First-principles data

## IrCuAl (space group Pmmm, #47)
r2SCAN results
atomic volume: 15.9 Å^3/atom

## SnPtS4 (space group P-3m1, #164)
PET-OMAD-S+D3(BJ) (machine-learned potential) results
remark: doubtful: it relaxed to a cell whose proportions differ from the given one's by over 8%
atomic volume: 18.3 Å^3/atom

## AgSn2 (space group I4/mmm, #139)
PET-MAD-S 1.6 (machine-learned potential) results
atomic volume: 23.4 Å^3/atom

## YAl2BN4 (space group Pm, #6)
PBE results
atomic volume: 12.3 Å^3/atom

## CoFePtNi9 (space group P4mm, #99)
PBE results
atomic volume: 11.4 Å^3/atom

## In4GaAlP6 (space group P3m1, #156)
PBEsol results
atomic volume: 23.6 Å^3/atom

## CoAg (space group Amm2, #38)
PBE results
atomic volume: 14.6 Å^3/atom

## tetragonal BaTiO3 (space group P4mm, #99), (110) biaxial strain, ε = +2%
PBEsol results
atomic volume: 13.1 Å^3/atom
experiment: unstrained BaTiO3 (P4mm): volume = 12.86 Å³/atom (diffraction)

## Zn2SeS (space group P3m1)
PBEsol results
atomic volume: 20.8 Å^3/atom

## C3Si2 (space group R3m, #160)
MEAM (force field) results
atomic volume: 8.8 Å^3/atom

## MoGa4 (space group Immm, #71), at 4 GPa
PET-OMat-S (machine-learned potential) results
atomic volume: 17.0 Å^3/atom

## B1 ZrN, -1% strain applied along the [110] axis
PW91 results
atomic volume: 12.2 Å^3/atom
experiment: unstrained ZrN (Fm-3m): volume = 11.99 Å³/atom (diffraction)

## Sn5MgO6 (space group P4mm, #99), (001) biaxial strain, ε = +1.5%
LDA results
atomic volume: 16.9 Å^3/atom

## Zr3Ni3Sb4 (space group I-43d, #220), at 7.5 GPa
r2SCAN results
atomic volume: 17.8 Å^3/atom
experiment: Zr3Ni3Sb4 (I-43d) at ambient pressure: volume = 18.60 Å³/atom (295 K, diffraction)

## ordered Si0.5Ge0.5 (space group P6_3/mmc, #194)
SCAN results
atomic volume: 17.7 Å^3/atom

## CuPt-ordered In0.5Ga0.5P (space group R3m, #160)
PBEsol results
atomic volume: 22.7 Å^3/atom

## ordered Cd0.5Zn0.5O (space group P-4m2, #115), +0.75% strain applied along the [100] axis
PBE results
atomic volume: 14.4 Å^3/atom

## PbSiO4 (space group F-43m, #216)
SevenNet-0 (machine-learned potential) results
atomic volume: 25.0 Å^3/atom

## bcc In
r2SCAN results
atomic volume: 26.5 Å^3/atom
experiment: In (I4/mmm): volume = 26.02 Å³/atom (diffraction)

## Fe2CoNi (space group P4/mmm), at 2.5 GPa
SevenNet-0 (machine-learned potential) results
atomic volume: 11.2 Å^3/atom

## W2MoS9 (space group Cmmm)
PBE results
atomic volume: 28.0 Å^3/atom

## HfZr2Ti2N5 (space group R3m, #160), (0001) biaxial strain, ε = +0.8%
r2SCAN results
atomic volume: 11.1 Å^3/atom

## C40 CrSi2
optB88-vdW results
atomic volume: 12.0 Å^3/atom
experiment: volume = 12.02 Å³/atom (diffraction)

## PbTiO2Se (space group P4/mmm, #123)
r2SCAN results
atomic volume: 16.5 Å^3/atom